Simulation summary

Task: estimate the PBEsol+DMFT result for a (0001) thin film of Fe2Al (~10 Å thick ({111} of the parent cubic lattice), outermost Fe replaced by Mn).
Answer: theoretical band-gap energy 0.00 eV

Q: What does N12-SX give for a (110) thin film of LiCl (roughly 12 Å in thickness, outermost Li sites occupied by Na)?
A: The theoretical band-gap energy is 4.21 eV.

Task: estimate the v2-sregTM result for FeNbGe2 in P4/nmm, no. 129.
Answer: theoretical band-gap energy 0.00 eV

Task: estimate the HLE16 result for the (010) surface of SrZnO2 in Pnma, no. 62 (8.3 Å thick layer).
Answer: theoretical band-gap energy 2.74 eV
Measurements on SrZnO2 (Pnma) find a band gap of 3.95 eV (nanostructure, optical absorption edge).